ordered Sn₀.₅Ge₀.₅ (#25) was studied in LDA, where its near-Fermi-level density of states (DOS, window half-width ≈ 0.2 eV) equals 0.106 states/eV per atom.
Within PBEsol, caesium arsenide (Cs₃As) (#225) is found to have a ρ of 4.797 g cm⁻³, an avg. NN distance rNN of 3.762 Å, a unit-cell edge length a of 8.688 Å and a mean Cs-site bond distance (CN = 8) of 3.762 Å.
Within HSE06, diiron silicide (Fe₂Si) (#164) ([0001]–[112̄0] shear strain: +2.25%) (remark: doubtful) is found to have a strain-induced change in total energy of -4.610 meV atom⁻¹ and a shear stress σs of -4.028 GPa.
Within PBEsol, GaAlCu₂O₄ (#164) (superlattice with a 1 + 1 repeat) is found to have an electron effective mass of 0.54 m_0.
Within LDA, Zn₃Mg₂Se₃S₂ (#8) is found to have an electron effective mass of 0.15 m_0.
Within PBEsol, In2SeS (P2/m) (remark: doubtful: it relaxed to a cell whose proportions differ from the given one's by over 8%) is found to have a lowest zone-center optical phonon frequency (negative if imaginary) of 34.91 cm-1, a direction-averaged optical dielectric constant of 12.44 and a mean long-wavelength refractive index of 3.527.
Sr4ZnO5 (I4) was studied in PBEsol, where its electron effective mass equals 0.36 m_0.
ordered Sc₀.₅Al₀.₅N (#141) (-0.75% (001) biaxial strain) was studied in PBEsol, where its mean atomic volume equals 9.8 Å^3/atom.
nickel monosilicide (NiSi) (#194) was studied in LDA (remark: without LO-TO splitting), where its highest optical phonon frequency at Γ equals 379 cm-1. In the lab, NiSi (Pnma) shows a highest zone-centre phonon of 398 cm⁻¹ (film, Raman scattering at room temperature).
zinc telluride (ZnTe) (#181) (-1.6% [11̄00] uniaxial strain) was studied in HSE06, where its calculated smallest valence-to-conduction band gap at the same k-point equals 1.459 eV. In experiments on unstrained ZnTe (sphalerite, F-43m), the band gap is 2.25 eV (at Γ).
Co₂ZrAs₂ (#139) (fixed ZrCo₂P₂ cell) was studied in LDA, where its net magnetic moment μ equals 0.21 μB/atom.
Within r²SCAN, ordered CdSe₀.₆Te₀.₄ (#44) (fixed Hg₅Se₃Te₂ cell) (remark: without LO-TO splitting) is found to have a highest optical phonon frequency at Γ of 184 cm-1.
Within SevenNet-0 (machine-learned potential), KHO (#4) is found to have a mean atomic volume of 14.3 Å^3/atom. When KHO (P21/c) is measured, the volume is 14.04 Å³/atom (diffraction).
Within PBEsol, Ga₂Au₂SeTe₃ (#5) (remark: without LO-TO splitting) is found to have a highest optical phonon frequency at Γ of 213 cm-1.
ordered In₀.₈Ga₀.₂Sb (#82) was studied in r²SCAN (remark: doubtful: the gap is so narrow that the bands may be crossed or inverted), where its calculated electronic band gap equals 0.07 eV. Experiment gives In0.8Ga0.2Sb (alloy, F-43m) a band gap of 0.23 eV (polycrystal, 300 K, electrical and optical).
Hg2AsI2 (P-1) was studied in r2SCAN+D3(BJ), where its enthalpy of formation equals -0.38 eV atom⁻¹.
SnTiS₂Se₂ (#6) (under 4 GPa) was studied in HSE06+D3(BJ), where its near-Fermi-level density of states (DOS, window half-width ≈ 0.2 eV) equals 0.090 states/eV per atom.
PdK₂S₂ (#36) was studied in r2SCAN+rVV10, where its mean atomic volume equals 24.4 Å^3/atom.
Within optB86b-vdW, Ru₂BaGeAs (#107) is found to have an enthalpy of formation of -0.56 eV atom⁻¹.
Within r²SCAN, Al₂ScN₃ (#156) (under 12 GPa) is found to have a mean atomic volume of 11.1 Å^3/atom.
Within r²SCAN, ordered Ta₀.₅Nb₀.₅Mn (#123) is found to have a mean atomic volume of 14.2 Å^3/atom.
ordered ZrTe₀.₂₅Se₀.₇₅ (#107) was studied in PBEsol, where its enthalpy of formation equals -1.20 eV atom⁻¹.
ZrTi₂Sr₃O₉ (#164) (-2.4% (0001) biaxial strain) was studied in r2SCAN+D3(BJ)-ATM, where its direction-averaged optical dielectric constant equals 5.042, its mean long-wavelength refractive index equals 2.245 and its optical anisotropy Δn (ne − no) equals 0.030.
Lu₄Sr₃O₉ (#155) was studied in MACE-MPA-0+D3(BJ) (machine-learned potential), where its lowest zone-center optical phonon frequency (negative if imaginary) equals -42.07 cm-1.
InAuGe (#216) was studied in optB88-vdW, where its mean atomic volume equals 23.7 Å^3/atom.
PdAl (P213) (+2.25% shear strain between [110] and [001]) was studied in MEAM (force field), where its lowest zone-center optical phonon frequency (negative if imaginary) equals 92.09 cm-1.
VZrB₄ (#191) (fixed TaVB₄ cell) was studied in r²SCAN, where its (ρλ)_c equals 11.31 10⁻¹⁶ Ω m².
Within HSE06, Zn₃Cd₄Se₇ (#160) (fixed Cd₄Zn₃S₇ cell) is found to have a calculated electronic band gap of 1.92 eV.
HfZrNbTe6 (P3m1) (-0.8% biaxial strain in the (0001) plane) was studied in r2SCAN+rVV10, where its εzz (z normal to the (0001) plane) equals 0.469 %.
Within PET-OMAD-S (machine-learned potential), Ta₂Zr₃HfN₆ (#5) is found to have a mean atomic volume of 11.2 Å^3/atom.
Within r2SCAN+D3(BJ)-ATM, CaCu2SiSe4 (I-42m) is found to have a calculated smallest valence-to-conduction band gap at the same k-point of 1.758 eV.
ZrAl₂N₂ (#12) was studied in r2SCAN+rVV10, where its near-Fermi-level density of states (DOS, window half-width ≈ 0.4 eV) equals 0.239 states/eV per atom.